Computed values

With HSE06 with spin–orbit coupling, we obtain for zinc-blende HgS an intrinsic thermopower at 300 K with a scattering rate proportional to the density of states of -541 μV/K, an intrinsic thermopower at 600 K with a scattering rate proportional to the density of states of -237 μV/K and an intrinsic thermopower at 900 K with a scattering rate proportional to the density of states of -149 μV/K.
With r2SCAN with spin–orbit coupling, we obtain for FeV$_2$B$_2$ (space group Immm, No. 71) an orbital moment per Fe atom (M ∥ a) of 0.039 Bohr magnetons and a Fe orbital magnetic moment (spin quantization axis along b) of 0.037 Bohr magnetons.
With r2SCAN with spin–orbit coupling, we obtain for Bi$_4$Mg$_5$Ca (space group P$\bar{3}$m1, No. 164) (remark: The undoped crystal's own electrons and holes change the coefficient by 10 μV/K or more up to 10¹⁹ per cm³ at 300 K, up to 10²⁰ at 600 K and up to 10²⁰ at 900 K, and the second set's often at heavier doping and lower temperature too. Those values, of which some even have their sign reversed, hang on the gap, and on giving electrons and holes the same relaxation time. r2SCAN usually makes a gap too narrow. HSE06 gives these bands no gap) a thermopower S (undoped, c direction, 900 K) of 86 μV/K.
Calculations on V on Ti's site in TiGe2O6 (space group C2/c) (in the growth that favours it most) with r2SCAN with HSE06 band edges yield a defect formation energy ΔH$_D$,q (q = 0, E$_F$ = E$_V$) of 0.59 eV.
Calculations on HgCa$_2$Br$_6$ (space group C2/m, No. 12) with r2SCAN+rVV10 yield an EFG V$_{zz}$ (Hg) of 2.86 ×10²¹ V/m² and a η$_Q$(Hg) of 0.28.
With HSE06 with spin–orbit coupling, we obtain for electrons in Ag3VSe2S2 (space group Cmm2) (remark: The electrons are so heavy that they may hop rather than move in bands, which the calculation assumes) a Seebeck coefficient at 600 K and a carrier concentration of 1e+18 cm⁻³ of -850 μV/K, a Seebeck coefficient at 600 K and a carrier concentration of 1e+19 cm⁻³ of -652 μV/K, a Seebeck coefficient at 600 K and a carrier concentration of 1e+20 cm⁻³ of -454 μV/K and a Seebeck coefficient at 600 K and a carrier concentration of 1e+21 cm⁻³ of -256 μV/K.
Calculations on Pt$_4$Rh$_3$Ni (space group I4/mmm, No. 139) with r2SCAN with spin–orbit coupling yield a magnetic anisotropy constant K of 2.16 MJ/m³, a magnetocrystalline anisotropy (MCA) of 0.51 meV per magnetic atom, an anisotropy field B$_a$ of 11 T, a dimensionless magnetic hardness (κ) of 3.23 and an upper bound on (BH)_max of 52 kJ/m³.
With r2SCAN with spin–orbit coupling, we obtain for hole transport in Sn$_2$Sb$_2$Te$_5$ (space group P$\bar{3}$m1, No. 164) (remark: The undoped crystal's own electrons and holes change the coefficient by 10 μV/K or more up to 10¹⁹ per cm³ at 300 K, up to 10²⁰ at 600 K and up to 10²⁰ at 900 K, and the second set's often at heavier doping and lower temperature too. Those values hang on the overlap, and on giving electrons and holes the same relaxation time. r2SCAN can close a real gap) a Seebeck coefficient at 600 K and a carrier concentration of 1e+21 cm⁻³ of 31 μV/K.
Calculations on a Sb dopant on a Sn site in inverse spinel SnMg$_2$O$_4$ (space group Imma, No. 74) (defect formation energy minimized over growth conditions) with r2SCAN with HSE06 band edges (remark: further charges may be stable) yield a ΔH$_f$ (E$_F$ = E$_{VBM}$ + E$_g$/2) of -0.64 eV.
With r2SCAN with spin–orbit coupling, we obtain for angelellite (Fe$_4$O$_{11}$As$_2$) a magnetocrystalline anisotropy (MCA) of 0.062 meV per magnetic atom.
Calculations on Sn$_3$SrSe$_4$ (space group Pm, No. 6) with r2SCAN with spin–orbit coupling (remark: The undoped crystal's own electrons and holes change the coefficient by 10 μV/K or more up to 10¹⁸ per cm³ at 900 K, and the second set's often at heavier doping and lower temperature too. Those values hang on the gap, and on giving electrons and holes the same relaxation time. r2SCAN usually makes a gap too narrow. HSE06 gives these bands a gap of 0.83 eV) yield an intrinsic thermopower at 300 K with a scattering rate proportional to the density of states of -160 μV/K.
Calculations on Au-197 Mossbauer data on Ga$_3$AuSr$_2$Ge$_4$ (space group P$\bar{4}$m2, No. 115) with r²SCAN yield a gold quadrupole splitting Δ of -0.79 mm/s, an EFG V$_{zz}$ (Au) of -7.45 ×10²¹ V/m² and a η$_Q$(Au) of 0.00.
Calculations on Co$_7$Fe (space group P4/mmm, No. 123) with r2SCAN with spin–orbit coupling yield a magnetic anisotropy constant K of -0.048 MJ/m³ and a magnetocrystalline anisotropy (MCA) of -0.0033 meV per magnetic atom.
With r²SCAN, we obtain for Ga$_6$In$_{12}$Mg (space group R$\bar{3}$, No. 148) an E$_{hull}$ of 91 meV atom⁻¹.
Calculations on the 1T-TaS$_2$–1L-ZrS$_3$ interface with r2SCAN+rVV10 yield an E$_{vac}$(with sheet) − E$_{vac}$(without sheet) of -0.095 eV.
With r²SCAN, we obtain for Ag$_3$Ge$_5$P$_6$ (space group I$\bar{4}$3m, No. 217) (300 K) a lattice thermal conductivity of 0.72 W m-1 K-1, a lattice thermal conductivity including grain-boundary scattering (100 nm grains) of 0.69 W m-1 K-1 and a thermal diffusivity α (lattice only) of 0.38 mm²/s. When Ag3Ge5P6 (I-43m) is measured, the thermal conductivity is 1.2 W/(m K) (300 K, approximate, described as mainly lattice part).
With r2SCAN+U+rVV10, we obtain for Fr2CoCl5 (space group I4mm) a hole eff. mass (ab plane) of 3.0 m_0 and a hole mass parallel to the c-axis of 1.6 m_0.
Calculations on Mn$_2$AgK$_3$Cl$_9$ (space group P$\bar{3}$m1, No. 164) with r²SCAN yield a Curie point T$_c$ of 332 K, a T$_{MF}$ of 415 K, a Weiss constant θ of 415 K, a total magnon bandwidth W$_{mag}$ of 72 meV, a magnon stiffness of 342 meV Å² and an exchange stiffness constant of 3.3 pJ/m.
With HSE06, we obtain for interstitial Cu in amorphous La$_2$Si$_2$O$_7$ (⟨…⟩ over sites) (remark: this method missed its lab check; a learned potential made the glass; often inside a band) a vertical trap level above the valence band edge for q = +1 → +2 of 0.13 eV and a +1 → +2 charge transition level below the conduction band bottom, atoms fixed in the relaxed structure of charge state +1 of 5.70 eV.
Calculations on Cs2HgH2Br6 (space group C2/m) with r2SCAN+rVV10 yield an EFG V$_{zz}$ (Hg) of 36.0 ×10²¹ V/m² and a η$_Q$(Hg) of 0.03.
Calculations on HgAgKBr$_4$ (space group P2$_1$/m, No. 11) with r2SCAN+rVV10 yield an EFG V$_{zz}$ (Hg) of -21.0 ×10²¹ V/m², a η$_Q$(Hg) of 0.94, a size of the Hg NMR quadrupolar coupling C$_Q$ of 196 MHz and a maximum mercury nuclear quadrupole resonance (NQR) frequency of 112 MHz.
Calculations on an O dopant on a N site in VMg$_2$N$_3$ (space group Cmc2$_1$, No. 36) (8b position, fractional coordinates 0.15, 0.18, 0.58, optimal growth conditions for forming the defect) with r2SCAN with HSE06 band edges (remark: further charges may be stable) yield a ΔH$_f$ (E$_F$ = E$_{VBM}$ + E$_g$/2) of 0.28 eV.
Calculations on a gadolinium titanate (110)/bismuth stannate (110) heterostructure with r2SCAN+rVV10 with HSE06 band edges (remark: 4f levels left out; this method missed its lab check) yield a CBO (film relative to the substrate) of 0.67 eV.
Calculations on ε-V$_4$Ag$_2$O$_{11}$ with r²SCAN yield an rms displacement of O along the a axis at 298 K of 0.100 Å, a root-mean-square displacement of oxygen atoms along b at 298 K of 0.099 Å and a r.m.s. amplitude of thermal vibration of O along the c-axis at T = 298 K of 0.101 Å.
Calculations on a cobalt triantimonide (110)/cubic gallium nitride (110) heterostructure with r2SCAN+rVV10 with HSE06 band edges (remark: this method missed its lab check) yield a CBO (film relative to the substrate) of -0.32 eV.
Calculations on 4H-SiC (0001) contacted by dicobalt boride with r²SCAN yield a specific interfacial energy of 2.13 J/m^2.
Calculations on CuLaOS (space group P4/nmm, No. 129) with GW (G0W0@r2SCAN) yield a calculated direct gap E$_g$^dir of 3.09 eV, a calculated electronic band gap E$_g$ with SOC included of 3.09 eV and a calculated spin-orbit-corrected direct band-gap energy of 3.09 eV. As measured, CuLaOS (P4/nmm) has a band gap of 3.14 eV (tetragonal layered CuLaOS-type, powder, optical absorption edge) and a band gap of 3.1 eV (ZrCuSiAs type, direct).
With r²SCAN, we obtain for Os-189 Mossbauer data on OsLiRb$_3$O$_4$ (space group C2/c, No. 15) a nuclear quadrupole coupling constant of osmium of 19.89 mm/s, an EFG V$_{zz}$ (Os) of 27.9 ×10²¹ V/m² and a η$_Q$(Os) of 0.30.
With r2SCAN with HSE06 band edges, we obtain for a F dopant on an O site in ZrHfCa$_2$O$_6$ (space group P2$_1$/c, No. 14) (at (0.35, 0.04, 0.25), Wyckoff 4e, for the growth condition that minimizes the defect's E$_f$) (remark: further charges may be stable) a ΔH$_f$ (E$_F$ = E$_{VBM}$ + E$_g$/2) of -0.90 eV.
With r²SCAN, we obtain for PbAgCe (space group P6$_3$mc, No. 186) an EFG V$_{zz}$ (Ag) of 2.52 ×10²¹ V/m², a η$_Q$(Ag) of 0.00, an EFG V$_{zz}$ (Pb) of 11.7 ×10²¹ V/m² and a η$_Q$(Pb) of 0.01.
Calculations on Ir$_5$Ni (space group Cmmm, No. 65) with r2SCAN with spin–orbit coupling yield a magnetic anisotropy constant K of 0.078 MJ/m³ and a magnetocrystalline anisotropy (MCA) of 0.040 meV per magnetic atom.
Calculations on an O dopant on a F site in Sr$_2$TeF$_2$ (space group I4/mmm, No. 139) (defect formation energy minimized over growth conditions) with r2SCAN with HSE06 band edges yield a ΔH$_f$ (E$_F$ = E$_{VBM}$ + E$_g$/2) of -0.85 eV.